At the DFT-PBEsol level, rhombohedral Zn₃Be₂Se₃Te₂ (R3m, rhombohedral) shows an average volume per atom of 22.3 A^3/atom. According to DFT-HSE06, monoclinic Al₅NiRu₄ (C2/m, monoclinic) (+3% uniaxial strain along [010]) has an average volume per atom of 13.1 A^3/atom. At the DFT-r2SCAN level, tetragonal ordered MnIr₂Ga₀.₅Al₀.₅ (P4/mmm, tetragonal) shows an average volume per atom of 13.7 A^3/atom. According to DFT-HSE06, tetragonal Al₂CdTe₄ (P4̄2m, tetragonal) has an average volume per atom of 32.8 A^3/atom. According to DFT-r2SCAN, Li2CdTe2 (P21/m) (at 0.5 GPa) has an average volume per atom of 26.8 A^3/atom. At the HISS level, monoclinic Re₅Sc (C2/m, monoclinic) shows an average volume per atom of 15.0 A^3/atom. At the PET-OMat-S (machine-learned potential) level, monoclinic AgScBaSe₃ (P2₁/m, monoclinic) (-0.8% biaxial strain in the (001) plane) shows an average volume per atom of 26.3 A^3/atom. At the rev-vdW-DF2 level, monoclinic PtWS₂Se₂ (Cm, monoclinic) shows an average volume per atom of 20.0 A^3/atom. According to DFT-PBEsol, orthorhombic AlAu₂Pd₃ (Cmmm, orthorhombic) (-2% biaxial strain in the (001) plane) has an average volume per atom of 15.1 A^3/atom. According to rev-vdW-DF2, monoclinic AsOF (P2₁, monoclinic) (started as P1) has an average volume per atom of 16.5 A^3/atom. At the DFT-r2SCAN level, orthorhombic MnCrW (Imma, orthorhombic) shows an average volume per atom of 12.5 A^3/atom. According to PET-OMat-S (machine-learned potential), TaIrCuIn (F-43m) has an average volume per atom of 16.2 A^3/atom. At the DFT (LDA) level, Ga3N2As (I-4m2) shows an average volume per atom of 14.3 A^3/atom. At the rev-vdW-DF2 level, trigonal ordered Ga₀.₆₂₅Al₀.₃₇₅Te₀.₁₂₅Se₀.₈₇₅ (P3m1, trigonal) (-1.5% biaxial strain in the (0001) plane) shows an average volume per atom of 25.2 A^3/atom. According to MACE-MPA-0 (machine-learned potential), SrLaZnNbO6 (P1) has an average volume per atom of 13.3 A^3/atom. When NaSbS2 (P-1) is measured, the volume is 23.95 Å³/atom (diffraction). At the WC level, monoclinic sodium metathioantimonite (NaSbS₂) (C2/m, monoclinic) shows an average volume per atom of 22.5 A^3/atom. At the r2SCAN+D4 level, cubic calcium dioxide (CaO₂) (Pa3̄, cubic) shows an average volume per atom of 13.2 A^3/atom. Measurements on unstrained PbSnO3 (Fd-3m) find a volume of 15.39 Å³/atom (diffraction). At the SevenNet-l3i5 (machine-learned potential) level, rhombohedral lead metastannate (PbSnO₃) (R3̄, rhombohedral) (+1.5% uniaxial strain along [1-100]) shows an average volume per atom of 17.2 A^3/atom. According to r2SCAN+rVV10, TaW4Cr4 (I4/mmm) has an average volume per atom of 14.1 A^3/atom. At the r2SCAN+D4 level, monoclinic C₂H₆Zn (P2₁/c, monoclinic) (at 3 GPa) shows an average volume per atom of 7.8 A^3/atom. At the DFT-r2SCAN level, RbAg2TlSe2 (P-3m1) shows an average volume per atom of 27.9 A^3/atom. At the MACE-MPA-0 (machine-learned potential) level, tetragonal CrCaO₂ (P4/mmm, tetragonal) (remark: not the ground state) shows an average volume per atom of 13.2 A^3/atom. At the GFN1-xTB (tight binding) level, orthorhombic ordered InAs₀.₅P₀.₅ (Imma, orthorhombic) shows an average volume per atom of 19.7 A^3/atom. According to DFT-PBEsol, tetragonal RhCa₂ (I4/mcm, tetragonal) has an average volume per atom of 24.7 A^3/atom. At the DFT-r2SCAN level, Cs2FeBrF6 (I4/mmm) (spins alternating (001) planes) (remark: doubtful: the cells may differ in a second way, such as a distortion that only some of them made, so their differences needn't come from the stated change) shows an average volume per atom of 19.9 A^3/atom. According to DFT-PBEsol, rhombohedral VLiSe₂ (R3m, rhombohedral) (+0.75% biaxial strain in the (0001) plane) has an average volume per atom of 16.5 A^3/atom. According to PET-OMAD-S (machine-learned potential), Lu6WO12 (R-3) has an average volume per atom of 12.9 A^3/atom. According to DFT-PBEsol, Au5In2Sn2 (P-3m1) has an average volume per atom of 21.4 A^3/atom. At the PET-OMat-S (machine-learned potential) level, orthorhombic AlHfGe (Cmcm, orthorhombic) shows an average volume per atom of 18.1 A^3/atom. According to DFT-r2SCAN, B7P4Sb3 (R3m) has an average volume per atom of 14.4 A^3/atom. At the DFT-r2SCAN level, cubic NiCdRbCsF₆ (F4̄3m, cubic) (spins alternating (001) planes) shows an average volume per atom of 15.6 A^3/atom. Measurements on unstrained ZnAl2O4 (Fd-3m) find a volume of 9.44 Å³/atom (diffraction). According to DFT-HSE06, zinc aluminate spinel (+1.2% biaxial strain in the (111) plane) has an average volume per atom of 9.6 A^3/atom.